First-principles data

magnesium molybdate (C2/c), two-dimensional (2D) nanosheet, 1 layer | HISS | computed electronic band gap 5.65 eV [experiment: bulk MgMoO4 (C2/m): band gap = 4.97 eV (single crystal, optical absorption edge)]
La4YGa5 (P4/mmm) | r2SCAN-L | computed electronic band gap 0.00 eV
YGa₃Al₂(10-10) surface (P-3m1), 15.7 Å film | MS0 | computed electronic band gap 0.00 eV
Ta₂Nb₂C₃(10-11) surface (R-3m), 10.7 Å film | HSE06 hybrid DFT | computed electronic band gap 0.00 eV
MgHfPt₂Sb₂(1 1 0) surface (I-42d), 8.9 Å film | DFT (PBEsol) | computed electronic band gap 0.00 eV
MgZn₂Te₃(1 0 0) surface (I-4m2), 10.9 Å film | HISS | computed electronic band gap 3.05 eV
ScInZnSe₃(1 1 0) surface (Cmcm), 3.7 Å film | HSE06 hybrid DFT | computed electronic band gap 2.18 eV
MoAlGe (Fmm2) | WC | computed electronic band gap 0.00 eV
HfNbSnS6 (P312), sheet, 2 layers | HSE06+D3(BJ) | computed electronic band gap 0.00 eV
Mg₃Zn₃S₅Se (P1) | SOGGA11-X | computed electronic band gap 5.63 eV
Mg2Cd3Te5 (I-4m2) | DFT (PBEsol) | computed electronic band gap 1.25 eV [experiment: Cd0.6Mg0.4Te (alloy, F-43m): band gap = 2.35 eV (film, 5 K)]
VSn₂S₅Se (Cm), two-dimensional (2D) nanosheet, 2 layers | HSE06+D3(BJ) (remark: doubtful) | computed electronic band gap 0.59 eV
LaUAs2 (P4/mmm), (110) surface, 11.8 Å film | DFT (PBEsol) | computed electronic band gap 0.00 eV
TaW2Mo4 (Cm), (010) surface, 4.7 Å film | HSE12s | computed electronic band gap 0.00 eV
VCr₇(1 0 0) surface (I4/mmm), 4.0 Å film | r2SCAN+rVV10 | computed electronic band gap 0.00 eV
SrTcO₃ (C2/m) | r2SCAN+D3(BJ)-ATM | computed electronic band gap 0.61 eV
Hf2ZrNbN4 (P-6m2), (11-20) surface, 4.6 Å film | HISS | computed electronic band gap 0.00 eV
Ba₃Pd₇In₂(1 0 0) surface (C2/m), 9.4 Å film | DFT (PBEsol) | computed electronic band gap 0.00 eV
Y₄Rh₂Au, (10-11)-oriented film, about 12 Å thick (on the ordered crystal's own axes), with La for the outermost Y | HSE06 hybrid DFT | computed electronic band gap 0.00 eV
CoSb2-type iridium dinitride | HSE06 hybrid DFT | computed electronic band gap 1.05 eV
Mg₅In(10-10) surface (R32), 9.5 Å film | WC | computed electronic band gap 0.00 eV
Hf₂NbVN₄(0 1 0) surface (Cm), 7.8 Å film | rMS-RPBEl | computed electronic band gap 0.00 eV
Ga2SeSTe (Cc) | SG4 | computed electronic band gap 1.70 eV
Sr₈Ca(0 0 1) surface (I4/mmm), 11.8 Å film | HSE06 hybrid DFT | computed electronic band gap 0.00 eV